Calculated properties

Al₂BPAs₂ in P3m1, Zn on the Al site (Zn_Al) (next to 3 As and 1 P), 1 of 8 replaced by MACE-MPA-0 (machine-learned potential) → substitution energy 0.74 eV
Ag₃CuAl₂ in P4mm, (1 1 0) facet, 6.4 Å thick by r2SCAN meta-GGA → mean distance to the nearest neighbour 2.627 Å, distance between the film's outermost nuclei 4.454 Å, shortest distance between two atoms 2.435 Å
Sc2MoCr in P4mm, neutral Cr vacancy, 32-atom cell by DFT (PBEsol) → density of states within about 0.4 eV of the Fermi level 1.088 states/eV per atom
Ti3AuC in Cmcm by r2SCAN meta-GGA → lattice constant a 3.115 Å, lattice constant b 11.10 Å, lattice constant c 8.425 Å
CsSnFBr2 in P21/m, (010) surface, 13.1 Å film by r2SCAN+D3(BJ)+SOC (remark: doubtful: the cells may differ in a second way, such as a distortion that only some of them made, so their differences needn't come from the stated change) → ionization energy 5.61 eV
VW₂B₂ in P4/mbm, Sn on the vanadium site (Sn_V), 1 of 6 replaced by HISS → density of states within about 0.4 eV of the Fermi level 0.285 states/eV per atom
TaSnSSe₃ in Pm, atomically thin sheet, layer number N = 1 by rVV10 → density of states within about 0.2 eV of the Fermi level 0.385 states/eV per atom
Ba₂AuP in R-3m, (11-20) facet, 4.6 Å thick by HSEsol+SOC (remark: doubtful: it includes the strain energy of another functional's geometry) → surface energy 0.50 J/m²
W₃Pt in Pm-3n by r2SCAN meta-GGA → volume 15.8 Å³ per atom
TiPt₄ in Imma by HSE06 hybrid DFT → density of states within about 0.2 eV of the Fermi level 0.520 states/eV per atom
MgCd₂ZnSe₄ in P3m1, (11-20) facet, 8.4 Å thick by DFT (PBEsol) → ionization energy 5.96 eV
wakefieldite (YVO₄) by DD-PBE0 → theoretical widest gap near the Fermi level 5.393 eV, theoretical gap between filled and empty levels 5.393 eV; vs expt.: band gap = 3.8 eV (zircon, single crystal, optical absorption and reflectance)
ZrHfS₃Se in Cm by rev-vdW-DF2 → formation energy -1.63 eV per atom
Ga₄Te₃S in P-3m1, Zn on the Ga site (Zn_Ga) (site 2 of 4), 1 of 24 replaced by rVV10 → substitution energy 0.44 eV
Nb₅Cr₄Al in P4/mmm, (1 0 1) facet, 12.2 Å thick by HISS → density of states within about 0.2 eV of the Fermi level 0.474 states/eV per atom, spin polarisation near the Fermi level -36.51 %, largest spin moment on one atom 4.003 μB
Ni₂Pd₂Cu in Cmcm by DFT-LDA → density of states within about 0.4 eV of the Fermi level 1.356 states/eV per atom, spin polarisation near the Fermi level -47.13 %, largest spin moment on one atom 0.723 μB
Mg₂SeS in P-4m2 by RPA@r2SCAN → energy of mixing from MgSe and MgS in the F-43m structure 10.29 meV/atom
HfTiSnS6 in Cm, sheet, 1 layer by rVV10 (remark: doubtful) → ionization energy 6.58 eV
RaCd₂Sb₂ in P-3m1, (11-20) facet, 12.0 Å thick by r2SCAN+SOC → theoretical band gap 0.65 eV
WMo in P4/nmm, neutral H interstitial (Hᵢ), W-rich case, periodic cell with 32 atoms by HSE06 hybrid DFT (remark: doubtful: it includes the strain energy of another functional's geometry) → formation energy 0.63 eV
Nb₅Ru in P4/mmm, neutral vacant Ru site (Va_Ru), Nb-rich case, periodic cell with 24 atoms by DFT-LDA (remark: doubtful: it includes the strain energy of another functional's geometry) → formation energy 2.49 eV
Ca2SiTe4 in Cmmm by mBEEF → formation energy -0.89 eV per atom
Ru₅Rh in R32, neutral vacant Rh site (Va_Rh), 24 atoms per supercell by HSE12s → density of states within about 0.4 eV of the Fermi level 0.774 states/eV per atom
α-LiIO₃, (10-10) facet, 14.0 Å thick by SCAN (remark: doubtful: it includes the strain energy of another functional's geometry) → surface energy 0.53 J/m²
MoN₂ in P-6m2, Cr on the Mo site (Cr_Mo), 1 of 12 replaced by HSE06 hybrid DFT → theoretical widest gap near the Fermi level 1.042 eV, theoretical gap between filled and empty levels 1.042 eV
GdPt2Ge2 in P4/nmm by r2SCAN meta-GGA → density of states within about 0.4 eV of the Fermi level 0.483 states/eV per atom, spin polarisation near the Fermi level -5.44 %, largest spin moment on one atom 6.828 μB
titanite-type CaGe₂O₅ in C2/c, Re on the Ca site (Re_Ca), 16.7% Re substitution by r2SCAN meta-GGA (remark: doubtful: the result may have an error that comes from the set-up or the analysis) → largest spin moment on one atom 1.813 μB
Pd₂NiGe₄ in C2/m by SG4 → density of states within about 0.4 eV of the Fermi level 0.410 states/eV per atom
Cs2PdHgCl6 in I4/mmm, (100) surface, 3.7 Å film by HSE06 hybrid DFT → theoretical band gap 2.95 eV
Sn₃Ge₇Si₆ in Cm, Ga on the Ge site (Ga_Ge) (site 2 of 7), 1 of 14 replaced by TM (remark: doubtful: it includes the strain energy of another functional's geometry) → substitution energy 0.10 eV
perovskite ZnGeO₃ in Pnma, Ru on the Ge site (Ru_Ge), 1 of 8 replaced by HSE06 hybrid DFT → theoretical widest gap near the Fermi level 2.119 eV, theoretical gap between filled and empty levels 2.119 eV, net spin moment of the cell 2 μB
NiV2Se6 in C2/m by DFT-LDA → density of states within about 0.4 eV of the Fermi level 0.364 states/eV per atom